Task: estimate the PET-OMAD-S+D3(BJ) (machine-learned potential) result for GaBNP (space group P3m1) (at 5 GPa).
Answer: V/N 11 A^3/atom

Task: estimate the GFN1-xTB (tight binding) result for Ge3Si5 (space group Cm) (-1.5% uniaxial strain along [100]).
Answer: V/N 23 A^3/atom

Task: estimate the MACE-MPA-0 (machine-learned potential) result for monoclinic FeMoSi2 (space group P21).
Answer: V/N 13 A^3/atom

Task: estimate the PBEsol result for tetragonal InGaAl2N4 (space group I-4) (at 10 GPa).
Answer: V/N 11 A^3/atom

Task: estimate the PET-OMat-S (machine-learned potential) result for orthorhombic V2SnGe (space group Pmmm) (at 12 GPa).
Answer: V/N 15 A^3/atom

Task: estimate the PBE+D3(BJ) result for trigonal Hf3V2Se10 (space group P-3m1) (-3% biaxial strain in the (0001) plane).
Answer: V/N 21 A^3/atom

Q: What does PET-OMat-S (machine-learned potential) give for rhombohedral BaSrO2 (space group R-3m) (-1.2% biaxial strain in the (11-20) plane)?
A: The V/N is 19 A^3/atom.

In the lab, SrSnO3 (Pnma) shows a volume of 13.13 Å³/atom (diffraction).
Q: What does r²SCAN give for tetragonal SrSnO3 (space group I4/mcm)?
A: The V/N is 13 A^3/atom.